BaPbTi2O6 [I4mm] by hybrid DFT (HSE06) -> calculated band gap 3.3 eV
CrB2 (chromium diboride) [I4_1/amd] by DFT (r2SCAN) -> calculated band gap 0.0 eV [measured: CrB2 (P6/mmm): band gap 0 eV (a metal, no gap)]